Calculated properties

When BiSb5Te9 (No. 156) (constrained to the InSb5Te9 lattice) is calculated with r2SCAN+D3(BJ), the avg. NN distance r_NN is 3.031 Å and the average distance from the Bi site to its 6 nearest neighbors is 3.134 Å.
We ran PET-OMat-S (machine-learned potential) on Ag4In3Sn3 (No. 156) and found that its Hill shear modulus is 7.77 GPa, its VRH Young's modulus is 22.16 GPa, its single-crystal elastic constant C11 is 55.98 GPa, its single-crystal elastic constant C12 is 51.32 GPa, its single-crystal elastic constant C13 is 38.88 GPa and its single-crystal elastic constant C33 is 80.89 GPa.
When CuCoP2O7 (No. 5) (under 8 GPa) is calculated with DFT (r2SCAN), the mean atomic volume is 10.2 A^3/atom. Experimentally, CuCoP2O7 (P1) at ambient pressure has a volume of 10.79 Å³/atom (293 K, diffraction).
When CaSbO3 (R-3) (+1.5% shear strain between [11-20] and [0001]) is calculated with DFT (PBEsol), the threshold energy for strong absorption (10 per micrometer) is 2.024 eV, the power reflection coefficient at 589 nm is 30.88 %, the 589 nm refractive index is 3.324, the k at 589 nm is 0.734, the 193 nm refractive index is 2.083 and the k at 193 nm is 1.088.
We ran DFT (PBEsol) on Pb2ZrTiO6 (PZT 50/50) (No. 123) and found that its mean atomic volume is 13.2 A^3/atom.
When PtCuO4 (I41md) is calculated with PET-OMat-S (machine-learned potential) (remark: without LO-TO splitting), the top zone-centre optical mode is 686 cm^-1.
When Ba5BiPO2 (No. 8) is calculated with SevenNet-0+D3(BJ) (machine-learned potential), the bulk modulus K is 34 GPa.
We ran EV93 on Nb3SnC (Cmcm) and found that its DOS near E_F (about ±0.2 eV) is 0.625 states/eV per atom.
When CoNi7B4 (Amm2) is calculated with DFT (PBEsol), the unit-cell edge length a is 6.952 Å, the unit-cell edge length b is 4.199 Å, the cell parameter along the c axis is 6.962 Å, the ρ_calc is 8.383 g/cc, the avg. NN distance r_NN is 2.083 Å and the shortest Ni nearest-neighbour distance is 2.101 Å.
When A-site-ordered perovskite YV4Cu3O12 is calculated with DFT (PBEsol) (remark: doubtful), the bulk modulus K is 245 GPa.
We ran DFT (PBEsol) on C40 titanium disilicide (No. 180) (biaxially strained by +1% in the (10-10) plane) and found that its mean atomic volume is 14.1 A^3/atom. Measurements on unstrained TiSi2 (Fddd) find a volume of 14.14 Å³/atom (diffraction).
We ran HISS on C2N2S2Se (No. 62) and found that its calculated minimum direct energy gap is 4.011 eV and its direction-averaged hole mass m_h (harmonic mean) is 2.035 m₀.
We ran vdW-DF-cx on La3Au3AsP2H3 (R3) and found that its calculated minimum direct energy gap is 0.432 eV.
We ran DFT (r2SCAN) on BC2V6 (R-3) (-0.5% biaxial strain in the (0001) plane) and found that its mean atomic volume is 10.9 A^3/atom.
When La2Pt4InPb3 (No. 115) (constrained to the La2Pt4InSn3 lattice) is calculated with DFT (r2SCAN), the calculated energy gap is 0.00 eV.
We ran DFT (r2SCAN) on SrIr2P2 (No. 139) (+3% strain applied along the [110] axis) and found that its mean atomic volume is 18.9 A^3/atom.
When Si5Ge3Sn2 (Cm) (+1.5% uniaxial strain along [001]) is calculated with GFN1-xTB (tight binding), the total energy per atom referenced to zero strain is 1.910 meV/atom and the uniaxial tensile stress (negative in compression) is 1.675 GPa.
When Ti5Ir (P4/mmm) is calculated with PET-OMAD-S (machine-learned potential), the bulk modulus K is 123 GPa.
When TiMo2S6 (Cm) (+2% biaxial strain in the (100) plane, other dimensions held) is calculated with DFT-LDA, the DOS near E_F (about ±0.2 eV) is 0.412 states/eV per atom.
We ran DFT (PBEsol) on Cs3H2F (No. 139) and found that its calculated energy gap is 2.40 eV.
When LaAgGa2Al (I-4m2) is calculated with WC, the calculated energy gap is 0.00 eV.
When Fe2Co2Ga (No. 166) is calculated with hybrid DFT (HSE06), the calculated energy gap is 0.00 eV.
When Nb4CuTe8 (No. 216) is calculated with DFT (PBEsol), the minimum optical phonon frequency ω_min at the Γ point (imaginary modes negative) is 63.66 cm^-1.
We ran vdW-DF-cx on MgHf4InC2 (P-6m2) and found that its DOS near E_F (about ±0.2 eV) is 0.511 states/eV per atom.
When BaGa2Se4 (No. 66) (biaxially strained by +2.25% in the (010) plane) is calculated with PBEsol+D3(BJ), the calculated minimum direct energy gap is 2.049 eV.
We ran BEEF-vdW on Ca2Pd3Ga (No. 166) and found that its DOS near E_F (about ±0.2 eV) is 0.432 states/eV per atom.
When Hf6SnBi2 (P-62m) is calculated with hybrid DFT (HSE06), the minimum optical phonon frequency ω_min at the Γ point (imaginary modes negative) is 59.15 cm^-1.
When ErPSe4 (No. 141) is calculated with MACE-MPA-0 (machine-learned potential) (remark: doubtful: it relaxed to a cell whose proportions differ from the given one's by over 8%), the minimum optical phonon frequency ω_min at the Γ point (imaginary modes negative) is 14.08 cm^-1.
We ran MACE-MPA-0 (machine-learned potential) on Cd2CuHgTe4 (No. 25) and found that its θ_D^el is 146.5 K.
We ran vdW-DF2 on InSiTe3 (No. 162) (biaxially strained by -0.5% in the (0001) plane) and found that its total energy per atom referenced to zero strain is 0.403 meV/atom and its ⟨σ_∥⟩ (tension positive) is -0.353 GPa.
We ran hybrid DFT (HSE06) on Rh2O3(II)-type iron(III) oxide (No. 60) (biaxially strained by -0.75% in the (100) plane) and found that its calculated energy gap is 2.18 eV. Experimentally, unstrained Fe2O3 (hematite (corundum type), R-3c) has a band gap of 2.0 eV (literature experiment).
We ran DFT (r2SCAN) on SrSn3Ti4O12 (Amm2) (at 16 GPa) and found that its unit-cell edge length a is 7.626 Å, its unit-cell edge length b is 7.591 Å, its cell parameter along the c axis is 7.845 Å, its ρ_calc is 6.049 g/cc, its avg. NN distance r_NN is 1.955 Å and its shortest Sn nearest-neighbour distance is 2.252 Å.